HLE17 run on InGaN2 [R3m] finished: calculated band gap = 0.62 eV; vs measured: In0.5Ga0.5N (alloy, wurtzite, P63mc): band gap 1.75 eV (film, 295 K, optical absorption)
r2SCAN run on copper indium telluride [No. 31] finished: density = 5.907 g/cm³, mean distance to the nearest neighbour = 2.634 Å, lattice constant a = 4.425 Å, lattice constant b = 8.870 Å, lattice constant c = 6.210 Å, shortest distance from Cu to another atom = 2.574 Å; vs measured: CuInTe2 (chalcopyrite, I-42d): density 6.1 g/cm³
r2SCAN run on Ca2PtRh3 [No. 166] finished: volume = 17.8 Å³/atom
PBEsol run on MgZn2F6 [No. 162] finished: hole mass (harmonic mean over directions) = 2.175 m_e, shear modulus (Hill average) = 41.23 GPa, Young's modulus (Hill average) = 108.6 GPa, elastic constant C11 = 159.7 GPa, elastic constant C12 = 82.10 GPa